Calculated properties

Q: What does M06-2X give for LiH (lithium hydride) (space group R3m)?
A: The theoretical E_g (direct) is 6.603 eV.

Task: estimate the HLE16 result for Rb2LiBi (space group Cmcm) (biaxially strained by +2% in the (001) plane, cell otherwise fixed).
Answer: theoretical E_g (direct) 1.240 eV

Q: What does LDA (VWN) give for RhBr3 (rhodium bromide) (space group C2/m) (at a pressure of 4 GPa)?
A: The theoretical E_g (direct) is 0.988 eV.

Q: What does DD-PBE0 give for CdZn5S4Se2 (space group P3m1) ([0001], [11-20] shear strain component = +4.5%)?
A: The theoretical E_g (direct) is 2.609 eV.

Q: What does HSE06 give for MgO (magnesium monoxide) (space group Fm-3m) (+1.6% [110] uniaxial strain, lateral dimensions fixed)?
A: The theoretical E_g (direct) is 6.304 eV.
When unstrained MgO (rock salt, Fm-3m) is measured, the band gap is 7.7 eV.

Task: estimate the DSH result for Sc7GaN8 (space group Cmmm).
Answer: theoretical E_g (direct) 1.543 eV

Q: What does RS-DDH give for Al2CO (space group P-4m2) (+2% biaxial strain in the (001) plane)?
A: The theoretical E_g (direct) is 2.805 eV.

Task: estimate the M06 result for MgSe (space group P42/mnm).
Answer: theoretical E_g (direct) 4.386 eV
In the lab, MgSe (zinc blende, F-43m) shows a band gap of 4.05 eV (300 K).

Q: What does HSE06 give for CsBiS2 (space group R3m)?
A: The theoretical E_g (direct) is 2.289 eV and the harmonic average of the effective mass of holes over crystal directions is 1.520 m₀.
As measured, CsBiS2 (β, CsSbS2 type, P21/c) has a band gap of 1.43 eV.

Task: estimate the HSE06 result for Sn5S2Se2Te (space group R3m) (on the lattice of Pb5S2Se2Te).
Answer: theoretical E_g (direct) 0.495 eV

Task: estimate the r2SCAN result for Sr4ZnO5 (space group I4/mmm).
Answer: theoretical E_g (direct) 2.883 eV

Q: What does HSE06 give for Pb3CaTe4 (space group Cmmm)?
A: The theoretical E_g (direct) is 1.299 eV.

Task: estimate the HSE06 result for cubic dimagnesium silicide (biaxially strained by -2% in the (111) plane).
Answer: theoretical E_g (direct) 2.557 eV
As measured, unstrained Mg2Si (Fm-3m) has a smallest direct gap of 2.17 eV.

Task: estimate the LDA result for GaAl6Sb4As3 (space group R3m).
Answer: theoretical E_g (direct) 0.297 eV

Task: estimate the GW (G0W0 from HSE06) result for B2 calcium monotelluride.
Answer: theoretical E_g (direct) 0.924 eV

Task: estimate the r2SCAN result for CaMg5As4 (space group P-3m1).
Answer: theoretical E_g (direct) 1.921 eV

Q: What does B1WC give for In2SbGaAlAs5 (space group Cm) (+1.5% [001] uniaxial strain)?
A: The theoretical E_g (direct) is 1.173 eV.

Task: estimate the PBEsol result for Cs2TlInI4 (space group P2/m).
Answer: theoretical E_g (direct) 2.452 eV

Q: What does GW (G0W0 from HSE06) give for Al5P3As2 (space group R3m)?
A: The theoretical E_g (direct) is 3.204 eV.

Q: What does DD-RSH-CAM+SOC give for Rb2CdF2Cl2 (space group I4/mmm) (at a pressure of 6 GPa)?
A: The theoretical E_g (direct) is 8.226 eV.

Q: What does TASK give for FeAsS (space group P21/c) (at 1.5 GPa)?
A: The theoretical E_g (direct) is 1.030 eV.
Experiment gives FeAsS (P21/c) at ambient pressure a band gap of 0.78 eV.

Q: What does HSE06 give for MgHfN2 (space group R-3m) (at the lattice parameters of MgTiN2)?
A: The theoretical E_g (direct) is 3.002 eV.

Task: estimate the M08-SO result for chalcopyrite copper aluminium disulphide (at a pressure of 4 GPa).
Answer: theoretical E_g (direct) 5.355 eV
As measured, CuAlS2 (chalcopyrite, I-42d) at ambient pressure has a band gap of 3.49 eV.

Q: What does HSE06 give for YNbO4 (space group P21/c)?
A: The theoretical E_g (direct) is 3.570 eV.
In the lab, YNbO4 (monoclinic fergusonite, C2/c) shows a band gap of 4.55 eV (powder, UV-vis diffuse reflectance).

Task: estimate the r2SCAN+D3(BJ) result for CO2 (carbon dioxide) (space group R-3c).
Answer: theoretical E_g (direct) 7.437 eV

Task: estimate the TASK result for stannite Cu2HgSiTe4 (+0.8% [100] uniaxial strain).
Answer: theoretical E_g (direct) 0.533 eV

Task: estimate the MS1 result for TiSi5C6 (space group R3).
Answer: theoretical E_g (direct) 2.541 eV

Task: estimate the GW (G0W0 from r2SCAN) result for Ti4Ni4In2BiSb (space group I-4) (biaxially strained by -1.5% in the (001) plane).
Answer: theoretical E_g (direct) 0.781 eV

Task: estimate the HSE12s result for Cu2SnTe3 (space group Imm2) (biaxially strained by +1% in the (010) plane) (remark: doubtful).
Answer: theoretical E_g (direct) 0.378 eV

Task: estimate the HSE06+D3(BJ) result for HfZrTiSe6 (space group P312) (at a pressure of 0.5 GPa).
Answer: theoretical E_g (direct) 1.162 eV

Q: What does LDA give for K5H4F (space group R-3m) ([0001], [11-20] shear strain component = +1.2%)?
A: The theoretical E_g (direct) is 3.279 eV.

Q: What does PBEsol give for SrAg2PbCl6 (space group R-3)?
A: The theoretical E_g (direct) is 3.308 eV.